{"formula": "Be3Zn2S5", "sg": "R3m, No. 160", "xc": "HSE", "theoretical smallest direct gap [eV]": 4.396}
{"formula": "InVO4", "sg": "I41/a, No. 88", "xc": "DFT-LDA", "theoretical smallest direct gap [eV]": 1.648}
{"formula": "BiSeBr", "sg": "P63mc, No. 186", "case": "(0001)-plane biaxial strain: +2.25%, cell clamped out of plane", "xc": "DFT-LDA", "theoretical smallest direct gap [eV]": 1.163, "experiment": "BiSeBr (Pnma): smallest direct gap 1.54 eV (film, room-temperature photoluminescence peak)"}
{"formula": "InGa2B2As5", "sg": "R3m", "case": "at 3 GPa", "xc": "HISS+SOC", "theoretical smallest direct gap [eV]": 0.504}
{"formula": "ordered Mg0.5Zn0.5S", "sg": "P3m1, No. 156", "xc": "GGA-PBEsol", "theoretical smallest direct gap [eV]": 2.389}
{"formula": "CuGaSiSe4", "sg": "I-4, No. 82", "xc": "DFT-LDA", "theoretical smallest direct gap [eV]": 1.341}
{"formula": "Zr3SSe5", "sg": "P3m1, No. 156", "case": "at 2 GPa", "xc": "r2SCAN+D3(BJ)", "theoretical smallest direct gap [eV]": 1.069}
{"formula": "ZnAlAsS", "sg": "R3m, No. 160", "xc": "GGA-PBEsol", "theoretical smallest direct gap [eV]": 1.183}
{"formula": "SnSi5", "sg": "Imm2, No. 44", "case": "in the unit cell of GeSi5", "xc": "HSE", "theoretical smallest direct gap [eV]": 0.926}
{"formula": "Hf2N2Se", "sg": "P-3m1, No. 164", "xc": "GW (G0W0 from PBE)", "theoretical smallest direct gap [eV]": 2.526}
{"formula": "In3GaAl2Sb6", "sg": "P-4m2, No. 115", "xc": "TPSS", "theoretical smallest direct gap [eV]": 0.322}
{"formula": "ZnIn2SnO6", "sg": "R3", "case": "+2.4% uniaxial strain along [0001], other dimensions held", "xc": "PBEsol+D3(BJ)", "theoretical smallest direct gap [eV]": 1.202}
{"formula": "Cd3InAlS6", "sg": "R3m, No. 160", "case": "in the unit cell of Zn3InAlS6", "xc": "B1WC", "theoretical smallest direct gap [eV]": 0.943}
{"formula": "HgGa2S2Se2", "sg": "C2", "case": "+1.5% shear strain between [100] and [010]", "xc": "ωB97X", "theoretical smallest direct gap [eV]": 6.411}
{"formula": "WF3", "sg": "C2/m, No. 12", "case": "(001)-plane biaxial strain: +2.4%, cell clamped out of plane", "xc": "HISS", "theoretical smallest direct gap [eV]": 1.314}
{"formula": "B3PSb2", "sg": "P3m1, No. 156", "xc": "mBJ", "theoretical smallest direct gap [eV]": 0.690}
{"formula": "Pb3SnSe4", "sg": "C2/m, No. 12", "case": "in the unit cell of Pb3SnS4", "xc": "GAM", "theoretical smallest direct gap [eV]": 0.196}
{"formula": "SnC", "sg": "P63mc, No. 186", "xc": "GLLB-SC", "theoretical smallest direct gap [eV]": 1.244}
{"formula": "AgPb2Br5", "sg": "C2/c, No. 15", "xc": "HSE", "theoretical smallest direct gap [eV]": 3.093}
{"formula": "GaPOTeSe2", "sg": "P1, No. 1", "xc": "DD-RSH-CAM", "theoretical smallest direct gap [eV]": 2.680}
{"formula": "cubic spinel CdIn2O4", "case": "+0.5% uniaxial strain parallel to [001]", "xc": "HSE", "theoretical smallest direct gap [eV]": 2.614, "energy relative to the unstrained cell [meV/atom]": 0.106, "uniaxial stress, positive in tension [GPa]": 0.483}
{"formula": "Hf3Si4C7", "sg": "R3m, No. 160", "case": "in the unit cell of Ti3Si4C7", "xc": "HSE", "theoretical smallest direct gap [eV]": 1.567}
{"formula": "AgZn2InSe4", "sg": "I-42m", "xc": "HSE", "theoretical smallest direct gap [eV]": 1.489, "hole mass (harmonic mean over directions) [m_e]": 0.279}
{"formula": "BeO", "sg": "F-43m", "case": "+3% biaxial strain in the (001) plane", "xc": "HSE", "theoretical smallest direct gap [eV]": 8.958, "experiment": "unstrained BeO (P63mc): band gap 10.59 eV (ground-state structure, not zinc-blende)"}
{"formula": "CaSe2", "sg": "C2/c, No. 15", "case": "in the unit cell of SrSe2", "xc": "DD-r2SCANH+SOC", "theoretical smallest direct gap [eV]": 1.624}
{"formula": "As2Se3", "sg": "Pnma, No. 62", "case": "in the unit cell of As2S3", "xc": "MN15", "theoretical smallest direct gap [eV]": 2.350, "experiment": "unstrained As2Se3 (phase not stated): smallest direct gap 2.0 eV (single crystal, 300 K, optical absorption)"}
{"formula": "GaBAs2", "sg": "P-4m2, No. 115", "case": "at 9 GPa", "xc": "HSE", "theoretical smallest direct gap [eV]": 1.251}
{"formula": "TaPtAl", "sg": "F-43m, No. 216", "case": "in the unit cell of TaPtGa", "xc": "DFT-LDA", "theoretical smallest direct gap [eV]": 0.477}
{"formula": "double perovskite Cs2NaScBr6", "sg": "Fm-3m, No. 225", "xc": "r2SCAN+D3(BJ)-ATM", "theoretical smallest direct gap [eV]": 3.566}
{"formula": "MgTe", "sg": "R-3m, No. 166", "xc": "HSE06+D3", "theoretical smallest direct gap [eV]": 3.011, "experiment": "MgTe (F-43m): band gap 3.6 eV"}
{"formula": "r-BN", "sg": "R3m", "case": "-2% uniaxial strain along [11-20]", "xc": "TASK", "theoretical smallest direct gap [eV]": 6.354, "experiment": "BN (hexagonal (layered), P63/mmc): smallest direct gap 6.42 eV (film, 300 K, photocurrent excitation spectroscopy)"}
{"formula": "CdPb3S2Se2", "sg": "Pmm2", "xc": "vdW-DF2", "theoretical smallest direct gap [eV]": 0.692}